orthorhombic VRuIrSi3 (space group Pmm2, orthorhombic) | HSE06 (remark: doubtful: it includes the strain energy of another functional's geometry) | E_f: -0.53 eV/atom
tetragonal TaO2 (space group I41/a, tetragonal), +4.5% shear strain between [110] and [001] | HSEsol (remark: doubtful: the k-points may have missed a band edge, or a crossing of bands) | calculated Eg^dir: 1.494 eV [expt.: TaO2 (P42/mnm): band gap = 0.3 eV (film, spectroscopic ellipsometry)]